DFT (r2SCAN) predicts that a Se-for-Cl substitution in cubic K2PdCl6 (potassium hexachloropalladate(IV)) (space group Fm-3m, cubic) (1 of 24 replaced) has a computed largest eigenvalue gap in the neighborhood of the Fermi level of 0.385 eV and a computed energy gap between occupied and unoccupied states of 0.000 eV. DFT-PBE predicts that a neutral Mn interstitial in trigonal MnAs2O6 (space group P-31m, trigonal) (27-atom supercell, referenced to the pure elements) (remark: doubtful) has a defect formation enthalpy ΔHf of 2.03 eV. DFT (LDA) predicts that hexagonal titanium molybdenum nitride (TiMoN2) (space group P-6m2, hexagonal) has an a-axis length of 2.826 Å and a unit-cell parameter c of 5.491 Å. DFT-PBEsol gives trigonal TiSiCSn (space group P3m1, trigonal) a magnetic moment of 0.29 μB per atom. DFT-PBEsol gives a (1 0 0) slab of tetragonal hafnium nickel silicide (HfNi2Si2) (space group I4/mmm, tetragonal) (slab thickness = 7.4 Å) a mean nearest-neighbour (NN) spacing of 2.339 Å, a film thickness measured between the outermost atomic centers of 6.032 Å and a minimum nearest-neighbour distance of 2.214 Å. hybrid DFT (HSE06) predicts that a (1 1 0) slab of orthorhombic SiCO4 (space group C2221, orthorhombic) (slab thickness = 4.5 Å) has an electron affinity of 1.65 eV. DFT (r2SCAN) gives a (1 0 0) slab of monoclinic Zr-Ag-Cu compound Zr4AgCu (space group C2/m, monoclinic) (slab thickness = 11.4 Å) (remark: doubtful: it includes the strain energy of another functional's geometry) a specific surface energy of 2.35 J m⁻². rev-vdW-DF2 predicts that a 2D slab of graphite (carbon) (space group P63/mmc, hexagonal) (1 layer thick) has a vacuum work function of 4.40 eV. When C (epitaxial graphene on buffer layer, P63/mmc) is measured, the work function is 4.28 eV (monolayer, XPEEM photoemission threshold). PET-OMat-S (machine-learned potential) predicts that monoclinic CoPdNi6Ge4Si4 (space group Cm, monoclinic) has an E_f of -0.38 eV per atom. HSE06@PBE gives a (0 1 0) slab of monoclinic Ga2AsN (space group Cm, monoclinic) (slab thickness = 10.7 Å) an electron affinity of 3.65 eV. PET-OMat-S (machine-learned potential) predicts that a (0 0 1) slab of MnP-type tungsten phosphide (slab thickness = 6.2 Å) has a specific surface energy of 2.02 J m⁻². PBEsol+D3 predicts that Ge substituting for Al in InAlSb2 (space group R3m) (under +0.75% of biaxial strain in the (0001) plane ({111} on the underlying cubic axes), 1 in 7) (remark: doubtful: it includes the strain energy of another functional's geometry) has a ΔE_sub of 1.01 eV.